Computed values

| compound | space group | case | measured | functional | remark | result |
|---|---|---|---|---|---|---|
| HfZrTiS6 | P3m1 | +0.75% uniaxial strain along [11-20] | - | r2SCAN+D3(BJ) | doubtful | lowest zone-center optical phonon frequency (negative if imaginary) 22.83 cm-1 |
| RbKAgNbO4 | I-4 | - | - | r2SCAN+D3(BJ)-ATM | doubtful | m_h* (harmonic average over directions) 2.514 m₀ |
| SnGeS₄ | I4̄, No. 82 | - | - | MVS | - | electron effective mass 0.51 m₀ |
| ScPt₂Sn | I4/mmm, No. 139 | - | - | GGA-PBEsol | - | lowest zone-center optical phonon frequency (negative if imaginary) 31.87 cm-1 |
| B2 IrAl | Pm-3m | -2.25% uniaxial strain along [001], other dimensions held | - | PET-OMat-S (machine-learned potential) | - | strain energy 7.846 meV/atom; uniaxial stress (+ tensile, − compressive) -8.639 GPa |
| TaCu | Pmmn | - | - | rSCAN | - | D(E) averaged from about 0.2 eV below to about 0.2 eV above E_F 0.431 states/eV per atom; average Fermi velocity 4.652 10⁵ m/s |
| GeTe₂ | P4₁2₁2, No. 92 | - | - | HSE | - | calculated density 5.140 g/cm³; mean nearest-neighbour distance 2.579 angstrom; lattice parameter along the a axis 6.684 angstrom; c-axis lattice parameter 9.481 angstrom; mean Te-site bond distance (CN = 2) 2.602 angstrom |
| Li₃SbSe₂S₂ | Fmm2, No. 42 | - | - | vdW-DF3-opt2 | - | formation energy from the elements -0.86 eV/atom |
| Mn2FeNi | Pmm2 | at 4 GPa | - | HSE | - | computed band gap 0.00 eV |
| Sc₄NbV₃Si₄ | I4̄2m, No. 121 | - | - | PBEsol+DMFT | - | largest paramagnetic-state d-shell local moment at long times 0.285 μ_B; largest instantaneous d-shell moment m_inst 1.885 μ_B; mass enhancement factor 1.104 |
| LaPt₂As₂ | I4/mmm, No. 139 | - | - | PET-OMAD-S (machine-learned potential) | - | lowest zone-center optical phonon frequency (negative if imaginary) 52.83 cm-1 |
| NiPtAl₂ | P4/mmm, No. 123 | +0.8% uniaxial deformation along [001] | - | GAM | - | D(E) averaged from about 0.2 eV below to about 0.2 eV above E_F 0.407 states/eV per atom; average Fermi velocity 6.886 10⁵ m/s; strain energy 0.181 meV/atom; uniaxial stress (+ tensile, − compressive) 0.460 GPa |
| B2 YIn | Pm3̄m, No. 221 | - | volume = 27.65 Å³/atom (diffraction) | SevenNet-l3i5 (machine-learned potential) | - | atomic volume 26.8 Å³/atom |
| Mg₅S₂Te₃ | I4̄m2, No. 119 | strained +5.4% in shear between [110] and [001] | - | HSE12 | - | computed band gap 3.33 eV |
| Mg₂PbSiAs₄ | I4̄, No. 82 | - | - | LAK | - | m_h* (harmonic average over directions) 0.228 m₀ |
| Hf₂TeSeS₈ | P1̄, No. 2 | - | - | HSE06+D3(BJ) | doubtful: the cell and its end members may not have kept one structure | HfTeS₄–HfSeS₄ mixing energy (C2/m endmembers as reference) 4.895 meV/atom |